With HSE06 with spin–orbit coupling, we obtain for electrons in the conduction band of chalcopyrite BeSiP₂ a S (600 K, doping 1e+18 cm⁻³) of -578 μV/K, a S (600 K, doping 1e+19 cm⁻³) of -381 μV/K, a S (600 K, doping 1e+20 cm⁻³) of -192 μV/K and a S (600 K, doping 1e+21 cm⁻³) of -66 μV/K. With r2SCAN meta-GGA, we obtain for K₃NpO₄(OH)₂·2H₂O (space group P2₁/c) an RMS atomic displacement (O, a axis, 298 K) of 0.134 Å, an rms displacement of O along the b axis at 298 K of 0.144 Å, a √⟨u_c²⟩ of O at 298 K of 0.132 Å, an RMS atomic displacement (H, a axis, 298 K) of 0.171 Å, an rms displacement of H along the b axis at 298 K of 0.174 Å and a √⟨u_c²⟩ of H at 298 K of 0.177 Å. Calculations on HfRuIrIn (space group F-43m) with PBEsol with spin–orbit coupling yield a maximum phonon energy of 28 meV. With HSE06 with spin–orbit coupling, we obtain for holes in Sr₂Te₃O₈ (space group C2/c) (remark: The holes are so heavy that they may hop rather than move in bands, which the calculation assumes) a S (600 K, doping 1e+18 cm⁻³) of 776 μV/K, a S (600 K, doping 1e+19 cm⁻³) of 578 μV/K, a S (600 K, doping 1e+20 cm⁻³) of 378 μV/K and a S (600 K, doping 1e+21 cm⁻³) of 172 μV/K. Calculations on Cr₄OF₁₁ (space group C2) (T/K = 600) with r2SCAN+U yield a frequency below which phonons contribute 50% of κ_L of 80 cm^-1 and a frequency below which phonons contribute 90% of κ_L of 211 cm^-1. With r2SCAN+rVV10 and r2SCAN, we obtain for ZnIn2Te2Se2 (space group C2) an elastic stiffness C44 of 24.9 GPa, an elastic stiffness C55 of 10.3 GPa, an elastic stiffness C66 of 23.4 GPa, an elastic stiffness C15 of -0.1 GPa, an elastic stiffness C25 of -0.1 GPa and an elastic stiffness C35 of 0.9 GPa. Calculations on Nb2MoSn (space group P42/mmc) with r2SCAN meta-GGA yield a SC transition temperature (mu star = 0.10) of 5.0 K and a SC transition temperature (mu star = 0.16) of 2.2 K. With r2SCAN meta-GGA, we obtain for Mg₂Ca₇N₆ (space group C2/m) a high-frequency dielectric constant ε_∞ of 5.68, an ionic permittivity of 14.5, a refraction index of 2.38, a n_max − n_min of 0.168, a R (below E_g) of 0.167 and an electronic polarizability of 35.4 Å³ per formula unit. Calculations on electrons in the conduction band of NaRbS (space group P4/nmm) with HSE06 with spin–orbit coupling yield a S (600 K, doping 1e+18 cm⁻³) of -427 μV/K, a S (600 K, doping 1e+19 cm⁻³) of -235 μV/K and a S (600 K, doping 1e+20 cm⁻³) of -82 μV/K. Calculations on BeO (space group F-43m) with r2SCAN meta-GGA yield a volume per atom of 6.8 Å³ per atom. As measured, BeO (P63mc) has a volume of 6.90 Å³/atom (diffraction). With r2SCAN+U, we obtain for PdMnTeO₆ (space group P3̄1c) (T/K = 600) a lattice thermal conductivity (κ_l) along [100] of 7.5 W/(m·K), a lattice thermal conductivity along [010] of 7.5 W/(m·K) and a LTC along the c-axis of 2.9 W/(m·K). Calculations on GeO₂ (space group I4̄m2) with r2SCAN meta-GGA yield a maximum polar LO phonon wavenumber of 968 cm^-1.